DFT results

[HSE06] titanium bismuth aluminum oxide (TiBiAl₂O₆) [No. 123]: maximum local spin moment = 0.971 Bohr magnetons
[MACE-MPA-0 (machine-learned potential)] cobalt iridium silicide (Co₂IrSi₆) [No. 71]: Hill shear modulus = 44.75 GPa, modulus of elasticity (Hill average) = 123.5 GPa
[PBE] C2 Si1 Zr1 [No. 156], at the lattice parameters of TiSiC₂: average distance from each atom to its closest neighbor = 1.923 Å, mean distance between the zirconium site and the 4 closest atoms = 2.062 Å
[CHGNet 0.3.0 (machine-learned potential)] tin tungsten oxide (SnWO₅) [No. 107]: cell volume per atom = 19 Å³/atom
[LAK] hafnium zirconium niobium nitride (HfZrNbN₃) [No. 156]: electronic density of states near the Fermi level (within about 0.2 eV) = 0.346 states/eV per atom
[PBEsol] ilmenite-type CaSnO₃, 6 GPa (remark: doubtful): hole conductivity effective mass (directional harmonic mean) = 1.957 m_e
[PBE+U] barium cobalt oxide (BaCoO₂) [No. 152]: unit cell dimension a = 5.914 Å, c-axis length = 6.754 Å [lab value: a = 5.85, c = 6.73 Å (diffraction)]
[PBE+D3(BJ)] gray selenium (Se), 3 GPa: volume change = -8.641 %